First-principles data

Formula & Symmetry & System & experiment & Theory & Result \\
\hline
SnMn2LiN & P4/mmm & - & - & DFT (r2SCAN) & cell volume per atom 13.4 Å³ per atom \\
K2Na2O3 & P-6m2 & - & - & hybrid DFT (HSE06) & cell volume per atom 16.3 Å³ per atom \\
Pt2Gd & P6_3/mmc & - & Pt2Gd (Fd-3m): volume 18.54 Å³/atom (diffraction) & DFT (r2SCAN) & cell volume per atom 19.0 Å³ per atom \\
BiPtK & Pnma & nonmagnetic calculation & - & DFT (r2SCAN) & enthalpy of formation -0.38 eV/atom \\
Hf2LuRbO6 & P2_1/m & - & - & r2SCAN+rVV10 & cell volume per atom 13.1 Å³ per atom \\
molybdenum trifluoride & Pm-3m & - & MoF3 (distorted ReO3 type, R-3c): ordered moment 3 μB (for Mo) & r2SCAN+U & maximum atomic magnetic moment μ_max 1.74 Bohr magnetons; magnetisation μ0M 0.00 T; energy advantage of parallel spin alignment over the best alternative arrangement -90.8 meV per magnetic atom \\
Pb3Br2F4 & I4/mmm & - & - & DFT (r2SCAN) & cell volume per atom 20.8 Å³ per atom \\
Ru2HfP2 & I4/mmm & - & - & DFT (PBE) & cell volume per atom 14.7 Å³ per atom \\
PbSbO2I & Cmcm & - & PbSbO2I (alloy, I4/mmm): band gap 2.48 eV (UV/Vis diffuse reflectance) & hybrid DFT (HSE06) & calculated Eg^dir 2.70 eV; crystal density 7.31 g/cm^3; decomposition energy ΔEd (compound minus competing phases) -2 meV per atom \\
FeNa4O2F3 & R-3m & - & - & r2SCAN+U & crystal density 3.49 g/cm^3; decomposition energy ΔEd (compound minus competing phases) 15 meV per atom \\
CaCd(CO3)2 & R32 & - & - & DFT (r2SCAN) & magnetization M 0.00 μB per atom \\
NiNa4O4 & P-1 & - & - & DFT (r2SCAN) & crystal density 2.96 g/cm^3; decomposition energy ΔEd (compound minus competing phases) 32 meV per atom; E_coh 3.60 eV/atom \\
vacancy-ordered double perovskite cesium hexachloropalladate(IV) & - & - & - & DFT (PBE) & cell volume per atom 32.8 Å³ per atom \\
Ni2O3 & R-3c & - & - & r2SCAN+U & cell volume per atom 9.1 Å³ per atom \\
ThCu2N2 & I4_1/amd & nonmagnetic calculation & - & r2SCAN+rVV10 & cell volume per atom 13.8 Å³ per atom \\
Pd4RbAs2 & R-3m & - & - & DFT (r2SCAN) & crystal density 7.27 g/cm^3; E_coh 3.63 eV/atom; DOS at EF 0.754 per eV per atom \\
GaTi2N MAX phase & - & - & - & DFT (r2SCAN) & magnetization M 0.00 μB per atom \\
Cr2Co2O7 & C2/m & - & - & r2SCAN+U & cell volume per atom 11.2 Å³ per atom \\
Sr3Fe4CrO12 & C2 & - & - & r2SCAN+U & crystal density 4.14 g/cm^3; decomposition energy ΔEd (compound minus competing phases) 27 meV per atom \\
CaRhBe & Pnma & - & - & DFT (PBE) & crystal density 4.85 g/cm^3; decomposition energy ΔEd (compound minus competing phases) 117 meV per atom; E_coh 4.11 eV/atom; DOS at EF 0.44 per eV per atom \\
CoI3O9 & P6_3 & - & - & r2SCAN+rVV10 & magnetization M 0.00 μB per atom \\
HfCu2P2 & P-3m1 & - & - & DFT (r2SCAN) & enthalpy of formation -0.71 eV/atom \\
CoKF4 & Pnma & - & - & r2SCAN+U & enthalpy of formation -2.54 eV/atom \\
MnMgSi2O6 & C2/c & - & - & r2SCAN+U & maximum atomic magnetic moment μ_max 4.20 Bohr magnetons; magnetisation μ0M 0.00 T; energy advantage of parallel spin alignment over the best alternative arrangement -4 meV per magnetic atom \\
ZrAg2BaS4 & I222 & - & - & hybrid DFT (HSE06) & calculated Eg^dir 2.04 eV; crystal density 4.63 g/cm^3 \\
Al2NiCo & P4/mmm & - & - & DFT (r2SCAN) & magnetization M 0.18 μB per atom \\
lead dioxide & Pnma & - & PbO2 (rutile, P42/mnm): formation enthalpy -277 kJ/mol (298 K) & DFT (r2SCAN) & enthalpy of formation -0.90 eV/atom \\
FeOHCl & P6_3mc & - & - & r2SCAN+rVV10 & cell volume per atom 12.7 Å³ per atom \\
CuNdSb2 & P4/nmm & - & - & r2SCAN+rVV10 & energy released on N2 uptake 0.38 eV per molecule \\
MoCoNi3B5 & Amm2 & no spin & - & DFT (r2SCAN) & enthalpy of formation -0.27 eV/atom \\
MnZn4O2N3 & P1 & - & - & r2SCAN+rVV10 & enthalpy of formation -0.77 eV/atom \\
RbKCo2O4 & I-4 & - & - & DFT (r2SCAN) & enthalpy of formation -1.44 eV/atom \\